Calculated properties

Calculations on RbSn2Te2Cl (Pmn21) with DFT-HSE06 yield a theoretical least direct gap of 1.07 eV, a density of 4.79 g/cm³ and an energy above competing phases of 35 meV/atom.

Calculations on Bi2Pt2O7 (Fd-3m) with DFT-r2SCAN yield a volume of 12.9 Å³ per atom. When Bi2Pt2O7 (Fd-3m) is measured, the volume is 12.68 Å³/atom (diffraction).

With band alignment in G0W0 (on r²SCAN's bands), we obtain for the (110) surface of SnSi2O6 (C2/c) an ionisation energy by G0W0 of 9.72 eV and an electron affinity by G0W0 at the most stable face of 2.95 eV.

Calculations on tetragonal calcium silicon nitride (I-42d) with r²SCAN+U ΔSCF yield a Stokes shift of Eu²⁺ of 0.18 eV.

With DFT-PBE, we obtain for hexagonal close-packed rhenium(10-10) a surface energy of 2.93 J/m².

Calculations on orthorhombic Pt$_2$PdCs$_2$S$_4$(001) (Fddd) with r²SCAN+rVV10 yield an ionization potential of 3.40 eV.

With r²SCAN+rVV10, we obtain for hexagonal gallium telluride(0001) (P6$_3$/mmc) an ionization potential of 5.15 eV. As measured, GaTe (C2/m) has an ionisation energy of 4.95 eV.

Calculations on the (001) surface of LiMgCl3 (C2/m) with band alignment in G0W0 (on r²SCAN's bands) yield an ionisation energy by G0W0 of 10.00 eV and an electron affinity by G0W0 at the most stable face of 1.44 eV.

With DFT-r2SCAN, we obtain for monoclinic Ti$_2$NdNaO$_6$ (P2$_1$/m) a formation energy of -3.30 eV per atom.

Calculations on tetragonal Co$_4$W$_2$Rb$_3$As$_6$(001) (I4/mmm) (differently terminated) with DFT-r2SCAN yield a surface energy of 0.64 J/m².

With PBEsol, we obtain for AlN: AlN with 1 Ge added, and 1 Al and 2 N removed, in charge state −1, structure 99be36 an energy from the start of -1.69 eV.

With DFT-r2SCAN, we obtain for rhombohedral WTi$_2$B$_6$ (R-3m) a net magnetic moment of 0.00 μB per atom.

Calculations on orthorhombic SnNa$_2$P$_2$ (Pnma) with r²SCAN+rVV10 yield a volume of 23.2 Å³ per atom.

Calculations on tetragonal SnGaNaS$_4$ (I-4) with DFT-r2SCAN yield a formation energy of -0.83 eV per atom.

Calculations on tetragonal uranium oxysulfide (P4/nmm) with DFT-r2SCAN yield a formation energy of -2.80 eV per atom.

With DFT-r2SCAN, we obtain for trigonal GaAcGe (P3m1) a volume of 25.9 Å³ per atom.

Calculations on orthorhombic LiKO (Cmce) with r²SCAN+rVV10 yield a density of 2.21 g/cm³, an energy above competing phases of 209 meV/atom and a cohesive energy of 3.20 eV/atom.

Calculations on Cs20K6Si6O25 (R-3) with a learned potential, on a structure that the potential relaxed and DFT didn't yield a volume by a learned potential, on a structure that it relaxed and DFT didn't of 23.66 Å³ per atom, a formation energy by a learned potential, on a structure that it relaxed and DFT didn't of -2.152 eV per atom and an energy above rivals by a learned potential, on a structure that it relaxed and DFT didn't of 46 meV per atom.

Calculations on hexagonal Zr$_2$Al$_2$Ba$_4$O$_{11}$ (P6$_3$/mmc) with DFT-r2SCAN yield a volume of 14.6 Å³ per atom.

With DFT-r2SCAN, we obtain for rhombohedral Ni$_6$Th$_3$H (R32) a density of 10.57 g/cm³, a cohesive energy of 5.16 eV/atom and a states at Fermi level of 0.904 per eV per atom.

Calculations on zinc-blende BePo (F-43m) with DFT-r2SCAN yield a formation energy of -0.13 eV per atom.

With PBE electron-phonon scattering with PBE bands corrected to HSE06, in an energy-diffusion equation, we obtain for 2H-Al$_3$GaN$_4$ (thickness 10 µm, doping 8e15 cm⁻³) an electrons' drift velocity at breakdown of 0.776 10⁷ cm/s.

With r²SCAN, we obtain for InAs–GaAs alloy (47% GaAs) doped with Be to 10^18.8 cm⁻³, grown at 900 °C, anion share 0.55 and a hydrogen partial pressure of 10^−1 bar, with a post-growth anneal at 400 °C a log10 of the holes per cm³ of 18.80, a log10 of the compensating charge per cm³ of 13.87, a log10 of the solubility per cm³ of 20.40 and a supersaturation of -0.704 eV.

Calculations on Si: silicon with 3 N and 1 Si added, in charge state +1, structure ad54dc with PBEsol yield an energy from the start of -0.68 eV.